First-principles data

vdW-DF2 predicts that tetragonal Ti-Ir-Pt compound Ti₄IrPt (space group P4/mmm, #123) has a volume of 16.7 Å³/atom. HSE gives Li2HfZn3 (space group P4/mmm) a volume of 15.9 Å³/atom. DFT-LDA predicts that cubic Pt-In compound PtIn₂ (space group Fm3̄m, #225) (-2.4% biaxial strain in the (111) plane) has a volume of 20.7 Å³/atom. When unstrained PtIn2 (Fm-3m) is measured, the volume is 21.48 Å³/atom (diffraction). r²SCAN predicts that tetragonal Ba₃Bi₂O₅Se (space group P4/mmm, #123) has a volume of 21.4 Å³/atom. HSE gives tetragonal indium bismuth telluride (In₃BiTe₄) (space group I4/mmm, #139) a volume of 31.3 Å³/atom. HISS gives tetragonal Y-Pt-Au compound Y₂PtAu (space group P4/mmm, #123) a volume of 22.2 Å³/atom. PBEsol+D3 predicts that cubic In₄As₃Bi (space group P4̄3m, #215) has a volume of 30.2 Å³/atom. GGA-PBEsol predicts that cubic ytterbium silver platinum antimonide (Yb₄Ag₃PtSb₄) (space group P4̄3m, #215) has a volume of 24.4 Å³/atom. r²SCAN gives tetragonal BaZrO₃ (barium zirconate) (space group I4/mcm, #140) a volume of 14.9 Å³/atom. In experiments on BaZrO3 (Pm-3m), the volume is 14.73 Å³/atom (diffraction). vdW-DF3-opt1 gives orthorhombic BeCdSSe (space group Pmm2, #25) a volume of 20.4 Å³/atom. HSE gives cubic nickel tin nitride (Ni₃SnN) (space group Pm3̄m, #221) (+1.5% biaxial strain in the (111) plane) a volume of 11.5 Å³/atom. r²SCAN predicts that Au4Pb4BiSb3 (space group P-43m) has a volume of 27.7 Å³/atom. GGA-PBEsol predicts that tetragonal AgZnPO₄ (silver zinc phosphate) (space group I4̄, #82) has a volume of 14.0 Å³/atom. Experimentally, AgZnPO4 (P21/c) has a volume of 14.08 Å³/atom (296 K, diffraction). MS-B86bl gives hexagonal yttrium vanadium nitride (YVN₂) (space group P6₃/mmc, #194) a volume of 11.2 Å³/atom. GGA-PBEsol predicts that 9R perovskite barium metasilicate (+1.2% biaxial strain in the (11-20) plane) has a volume of 11.9 Å³/atom. MACE-MPA-0 (machine-learned potential) predicts that hexagonal RbSi (rubidium silicide) (space group P6̄2m, #189) has a volume of 46.2 Å³/atom. Measurements on RbSi (P-43n) find a volume of 34.66 Å³/atom (293 K, diffraction). HISS predicts that RhCdAuZn3 (space group I4/mmm) has a volume of 15.5 Å³/atom. r²SCAN+SOC predicts that Ti3SnN2 (space group P63/mmc) has a volume of 12.6 Å³/atom. r²SCAN predicts that orthorhombic LuVO₄ (lutetium orthovanadate) (space group Cmcm, #63) has a volume of 14.3 Å³/atom. Experimentally, LuVO4 (I41/amd) has a volume of 12.80 Å³/atom (298 K, diffraction). PET-MAD-S 1.6 (machine-learned potential) predicts that tetragonal Ga₂SbSe₄ (space group I4/m, #87) has a volume of 27.1 Å³/atom. rVV10 gives trigonal ZrPt₂S₂Te₄ (space group P3m1, #156) (at 1 GPa) a volume of 24.6 Å³/atom. SOGGA gives cubic Ba-Co-In compound BaCoIn₃ (space group Pm3̄m, #221) a volume of 24.5 Å³/atom. r²SCAN+SOC gives orthorhombic CsPSSe₂ (space group Immm, #71) a volume of 34.1 Å³/atom. r²SCAN+D3(BJ)-ATM gives RbCdInBr6 (space group P312) a volume of 35.9 Å³/atom.